Calculated properties

DFT-LDA gives Sr2PbSnO6 (space group Fm-3m) an E_form of -2.29 eV per atom.
DFT (PBE) gives Ta3CrO8 (space group Immm, No. 71) an E_form of -2.55 eV per atom.
r2SCAN meta-GGA predicts that TaCr3Si4 (space group R3) has an E_form of -0.12 eV per atom.
r2SCAN+rVV10 predicts that CdGeO2 (space group P4/nmm, No. 129) has a calculated density of 6.309 g/cm³, a mean nearest-neighbor separation of 2.166 Å, a unit cell dimension a of 3.905 Å, a lattice parameter c of 7.495 Å and a mean Ge-site bond distance (CN = 4) of 2.158 Å.
MACE-MPA-0 (machine-learned potential) gives AgRu (space group Pmmn, No. 59) an energy relative to the P-6m2 ordering of -71.51 meV per atom.
DFT (PBE) gives Mn2CoAuSb2 (space group R3m, No. 160) a density of states within about 0.2 eV of the Fermi energy of 0.321 states/eV per atom, a spin polarisation in the vicinity of the Fermi level of 78.48 % and a largest single-site spin moment (m_max) of 3.730 Bohr magnetons.
r2SCAN meta-GGA predicts that TaW3Mo2N6 (space group P3m1) (+0.8% biaxial strain in the (0001) plane) has a density of states within about 0.4 eV of the Fermi energy of 0.496 states/eV per atom, a strain energy Es of 2.697 meV per atom and a mean in-plane stress σ∥ (positive = tensile) of 5.215 GPa.
DFT (PBE) predicts that LiTlSnAs2 (space group P-4m2, No. 115) (on the lattice of LiTlSnP2) has a mean nearest-neighbor separation of 2.743 Å and a mean As-site bond distance (CN = 4) of 2.667 Å.
r2SCAN meta-GGA gives HfTi2SiO8 (space group Pmmm) (at 7.5 GPa) an electron effective mass m* of 1.06 mₑ.
DFT (PBE) predicts that a sheet of AuCl (-1% biaxial strain in its plane) has a theoretical band gap of 2.20 eV.
r2SCAN meta-GGA gives Zn6SnO8 (space group Fm-3m, No. 225) an electron effective mass m* of 0.23 mₑ.
DFT (PBE) predicts that ordered Ge1.5Si1.5N4 (space group Cc, No. 9) (+1.5% biaxial strain in the (001) plane, other dimensions held) has a strain energy Es of 7.362 meV per atom and a mean in-plane stress σ∥ (positive = tensile) of 6.529 GPa.
HSE06@PBE predicts that K5NaSe3 (space group P-62m, No. 189) has a theoretical direct band gap of 2.010 eV.
HSE06@PBE gives Al4PAs2Sb (space group Pmm2) a theoretical direct band gap of 1.378 eV.
r2SCAN meta-GGA gives Pt2NiAg2Cu7 (space group Pmm2) (remark: doubtful: it includes the strain energy of another functional's geometry) an E_form of 0.00 eV per atom.
DFT (PBEsol) gives a sheet of Na2H6SnO6 a theoretical direct band gap of 4.013 eV.
MS2 predicts that NbMoRu2 (space group P4/mmm) has a density of states within about 0.2 eV of the Fermi energy of 1.073 states/eV per atom.
PBE+U gives Li3Fe4SbO8 (space group C2/m, No. 12) a unit cell dimension a of 10.35 Å, a b-axis length of 6.282 Å, a lattice parameter c of 6.299 Å and a conventional unit cell angle β of 125.8 deg.
bond-order (force field) predicts that Cd3SeTe2 (space group P3m1, No. 156) (-2.4% uniaxial strain along [0001]) (remark: without LO-TO splitting) has an ω_max(Γ) of 211 cm^-1.
MACE-MPA-0 (machine-learned potential) gives Ge2Ga2Te5 (space group P-3m1, No. 164) (remark: doubtful: it includes the strain energy of another functional's geometry) an E_form of -0.17 eV per atom.
optB88-vdW predicts that Pb3S2Se (space group Immm, No. 71) (-1.5% uniaxial strain along [100]) (remark: without LO-TO splitting) has an ω_max(Γ) of 196 cm^-1.
GLLB-SC predicts that Zn3SSe2 (space group Cmc21) (-4.5% biaxial strain in the (100) plane, other dimensions held) has an electron effective mass m* of 0.16 mₑ.
LAK predicts that SrAgSCl (space group P4/nmm, No. 129) has a harmonic mean of the directional hole effective masses of 1.149 mₑ.
DFT-LDA gives K2Sn2AsSb (space group P3m1, No. 156) (-2% uniaxial strain along [1-100]) a theoretical direct band gap of 0.260 eV.
As measured, unstrained CoB (Pnma) has a volume of 7.86 Å³/atom (diffraction). DFT-LDA predicts that CoB (space group Pnma, No. 62) (+1.6% biaxial strain in the (001) plane) has an atomic volume of 7.5 A^3/atom.
revPBE gives WAg (space group Cmmm, No. 65) (at 2.5 GPa) a density of states within about 0.2 eV of the Fermi energy of 0.653 states/eV per atom and a mean Fermi speed of 5.753 10⁵ m/s.
EAM (force field) gives Fe4Ni (space group R-3m, No. 166) (remark: without LO-TO splitting) an ω_max(Γ) of 283 cm^-1.
SevenNet-l3i5 (machine-learned potential) predicts that Ba2AlSbO6 (space group P4/mmm, No. 123) has a shear modulus (VRH average) of 98.83 GPa, an isotropic Young's modulus in the Voigt–Reuss–Hill (VRH) scheme of 239.1 GPa, a single-crystal elastic constant C11 of 260.4 GPa, a single-crystal elastic constant C12 of 84.65 GPa, a single-crystal elastic constant C13 of 87.42 GPa and a single-crystal elastic constant C33 of 203.6 GPa.
r2SCAN+rVV10 predicts that B2NAs (space group P3m1, No. 156) (at 2 GPa) has a density of states within about 0.4 eV of the Fermi energy of 0.146 states/eV per atom.
When YTaO4 (phase not stated) is measured, the optical gap is 5.0 eV (luminescence excitation spectrum). WC gives YTaO4 (space group P-4m2, No. 115) a theoretical band gap of 2.35 eV.
r2SCAN+D3(BJ) gives CuBaF3 (space group Pm-3m) (remark: doubtful: so small a gap may close between the k-points) a theoretical band gap of 0.02 eV.
rigid-ion Morse (force field) predicts that MgZn3O4 (space group P-4m2) (+1.5% uniaxial strain along [110]) has an atomic volume of 11.8 A^3/atom.